* CaNi3O6 (P63/m): r2SCAN+U formation energy from the elements -1.42 eV atom⁻¹
* RbPb2Br5 (I4/mcm): r2SCAN+rVV10 formation energy from the elements -1.32 eV atom⁻¹
* OsIr (P4/nmm): DFT-r2SCAN elastic shear modulus 263 GPa, Young's modulus of elasticity 648 GPa
* NaSrPaZrO6 (R3): DFT-r2SCAN formation energy from the elements -3.41 eV atom⁻¹
* Sn5Ge (P42/n): DFT-r2SCAN magnetization M 0.00 μ_B/atom
* CuAu2NbSe4(100) (P-42m): r2SCAN+rVV10 (remark: may be polar) surface energy σ 0.61 J/m^2
* Pd27Te5 (F-43m): DFT-r2SCAN formation energy from the elements -0.17 eV atom⁻¹
* MnP-type PtGe (Pnma): DFT-r2SCAN volume 16.4 A^3/atom [measured: volume 16.14 Å³/atom (diffraction)]
* GeSi2C3 (Cmc21): r2SCAN+rVV10 computed bandgap energy 2.68 eV
* GaAlSeS2 (P-3m1): r2SCAN+rVV10 computed bandgap energy 2.23 eV
* Ge4SiS6 (Cc): DFT-HSE06 computed minimum direct band gap 2.35 eV
* TiNi14Al (P4/mmm): DFT-r2SCAN elastic shear modulus 100 GPa, Young's modulus of elasticity 259 GPa
* HfTaC2 (R-3m), (10-14) surface: DFT-r2SCAN adsorption energy of the undissociated N2 molecule with the r²SCAN meta-GGA -0.40 eV
* NaLiC2O4 (P-1): r2SCAN+rVV10 volume 10.2 A^3/atom
* Hf2ZrO6 (P-31m): DFT-r2SCAN volume 12.5 A^3/atom
* Nb3Au(001) (P4/mmm): DFT-r2SCAN (remark: on the Nb side of (001), nearest to Nb) r2SCAN H2O* dissociation barrier 0.25 eV, energy of the H2O dissociation transition state with the r2SCAN functional -0.46 eV